At the MACE-MPA-0 (machine-learned potential) level, TiWO$_4$ (No. 65) (+2% (010) biaxial strain) (remark: doubtful: it relaxed to a cell whose proportions differ from the given one's by over 8%) shows an E$_{strain}$ of 11.03 meV per atom and an average in-plane normal stress (+ tensile, − compressive) of 7.448 GPa.
According to PET-OMat-S (machine-learned potential), TaYLi (No. 194) has a cell volume per atom of 21 Å^3/atom.
According to DFT-PBEsol, PdRb$_2$F$_6$ (No. 225) has a frequency of the lowest Γ-point optical mode (negative values denote imaginary frequencies) of 56.44 1/cm.
According to DFT (r2SCAN), AuAg2CuIn (R3m) has a cell parameter a of 2.971 Å, a cell parameter along the c axis of 34.20 Å, a ρ$_{calc}$ of 11.26 g cm⁻³ and a mean NN distance of 2.791 Å.
At the DFT-PBEsol level, Ba$_2$Ag$_2$PBi (No. 187) (-0.75% (11$\bar{2}$0) biaxial strain) shows an E$_{strain}$ of 0.780 meV per atom and an average in-plane normal stress (+ tensile, − compressive) of -0.594 GPa.
Measurements on ZrTiO4 (Pbcn) find a formation enthalpy of -2024.1 kJ/mol (298 K). At the DFT (r2SCAN) level, ordered Zr$_{0.5}$Ti$_{0.5}$O$_2$ (No. 13) (remark: doubtful: it includes the strain energy of another functional's geometry) shows a ΔH$_f$ of -3.5 eV per atom.
At the PET-OMAD-S (machine-learned potential) level, La2AgZnSb4 (P-4m2) (-2% biaxial strain in the (001) plane) shows a cell volume per atom of 25 Å^3/atom.
At the HSE06@PBE level, HfSn3S7Se (P3m1) (at 1.5 GPa) shows a computed E$_g$^dir of 1.963 eV.
According to DFT-PBE, Hf$_2$CN (No. 5) has a cell volume per atom of 12 Å^3/atom.
At the DFT-PBEsol level, ordered Sc$_{0.25}$In$_{0.25}$Al$_{0.5}$N (No. 82) shows a single-crystal elastic constant C33 of 202.6 GPa, a single-crystal elastic constant C44 of 109.9 GPa, a ν (Hill average) of 0.316, a polycrystalline longitudinal sound velocity of 7.651 km s⁻¹, a polycrystalline shear wave velocity of 3.965 km s⁻¹ and a Θ$_D$ (elastic) of 570.0 K.
According to DFT-PBEsol, SnSc$_3$N (No. 221) has a frequency of the lowest Γ-point optical mode (negative values denote imaginary frequencies) of 152.7 1/cm.
As measured, unstrained InP (F-43m) has a volume of 25.03 Å³/atom (diffraction). According to DFT-PBE, zinc blende InP (-1% (001) biaxial strain) has a cell volume per atom of 26 Å^3/atom.